DFT results

Sn5S8Se2 in P-3m1 by PBE+D3(BJ) → formation energy per atom -0.49 eV per atom
tetragonal In2PAs in P-4m2, +1.5% uniaxial strain along [001] by LDA (remark: without LO-TO splitting) → ω_max(Γ) 303 cm^-1
monoclinic MgHfTa2O8 in P2 by MACE-MPA-0 (machine-learned potential) → bulk modulus B 158 GPa
h-BN in P63/mmc, -2% biaxial strain in the (0001) plane by LDA → average volume per atom 8.3 Å^3/atom [expt.: unstrained BN (P63/mmc): volume = 9.04 Å³/atom (diffraction)]
orthorhombic Li2PbHfSe4 in Pmm2, at 3 GPa by GW (G0W0@PBE) → theoretical E_g^dir 1.091 eV
B27 TiSi by PBE (remark: doubtful: it includes the strain energy of another functional's geometry) → formation energy per atom -0.77 eV per atom [expt.: formation enthalpy = -143 kJ/mol (mass spectrometry)]
hexagonal TiMoN2 in P-6m2 by PBE → average volume per atom 9.8 Å^3/atom
tetragonal Pt5InAs in P4/mmm by PBEsol → formation energy per atom -0.35 eV per atom
orthorhombic AgAuTe in Cmcm by optB88-vdW (remark: doubtful: it relaxed to a cell whose proportions differ from the given one's by over 8%) → formation energy per atom 0.19 eV per atom
monoclinic HfTi2Ni2Si3 in Pm, +3% biaxial strain in the (001) plane by rSCAN → theoretical band gap E_g 0.00 eV
W2SnS6 in P3m1, +4.5% shear strain between [1-100] and [11-20] by LDA → theoretical band gap E_g 0.00 eV
TaNbAs2O10 in Pm by PBEsol+U → electron band mass 0.37 m0
monoclinic MgZn4CdO6 in C2 by PBEsol → formation energy per atom -1.60 eV per atom
wurtzite MgTe in P63mc, -0.5% biaxial strain in the (0001) plane by r2SCAN → average volume per atom 33.5 Å^3/atom [expt.: unstrained MgTe (P63mc): volume = 32.42 Å³/atom (diffraction)]
rhombohedral Al4Hf3C6 in R-3m, -2.25% biaxial strain in the (0001) plane by PET-OMAD-S (machine-learned potential) → strain energy per atom 18.01 meV atom⁻¹, mean biaxial stress (tension positive) -11.30 GPa
PbSnSb2 in R3m by PBE+D3(BJ) → average volume per atom 40.1 Å^3/atom
Cd4SSe3 in Cm, +1% uniaxial strain along [010] by PBEsol → average volume per atom 27.2 Å^3/atom
ScWC2 in P63/mmc by PBEsol → average volume per atom 10.9 Å^3/atom
hexagonal TiO2 in P6222 by Buckingham (force field) → average volume per atom 21.4 Å^3/atom [expt.: TiO2 (P42/mnm): volume = 10.41 Å³/atom (diffraction)]
orthorhombic Ba3SrTi2O8 in Amm2 by rSCAN (remark: doubtful: it includes the strain energy of another functional's geometry) → formation energy per atom -3.24 eV per atom
MnTe in Cmcm, -2.4% uniaxial strain along [010] by PBEsol → average volume per atom 20.7 Å^3/atom [expt.: unstrained MnTe (P63/mmc): volume = 24.89 Å³/atom (diffraction)]
Cu2SiO4 in I41/amd, +1.6% biaxial strain in the (001) plane by LDA → D(E) averaged from about 0.4 eV below to about 0.4 eV above E_F 0.594 states/eV per atom, largest local magnetic moment (spin contribution) 0.000 Bohr magnetons
trigonal Sc3B5N8 in P3m1 by r2SCAN+D3(BJ) → formation energy per atom -0.51 eV per atom
SrEu3O4 in Pm-3m, on the lattice of BaEu3O4 by PBEsol+U → largest local magnetic moment (spin contribution) 6.734 Bohr magnetons
cubic Laves phase LuCo2 in Fd-3m by LDA → magnetization M 0.56 μ_B/atom
hexagonal TiHfSi in P63/mmc by PBE (remark: doubtful) → D(E) averaged from about 0.2 eV below to about 0.2 eV above E_F 0.389 states/eV per atom
NbC in P63/mmc, on the lattice of NbN by LAK → D(E) averaged from about 0.2 eV below to about 0.2 eV above E_F 0.206 states/eV per atom
α-quartz GeO2 in P3221 by rigid-ion Morse (force field) → average volume per atom 16.6 Å^3/atom [expt.: volume = 13.54 Å³/atom (298 K, diffraction)]
rhombohedral Co3NiSi4 in R3, at 12 GPa by GFN1-xTB (tight binding) → average volume per atom 11.0 Å^3/atom
rhombohedral YSc2In2N5 in R-3m, -1% uniaxial strain along [1-100] by MACE-MPA-0+D3(BJ) (machine-learned potential) → average volume per atom 12.3 Å^3/atom
trigonal SnSi7C8 in P3m1, -1% uniaxial strain along [0001] by PBEsol → average transverse strain 0.114 %
SnSi2 in P3m1 by r2SCAN → theoretical E_g^dir 0.250 eV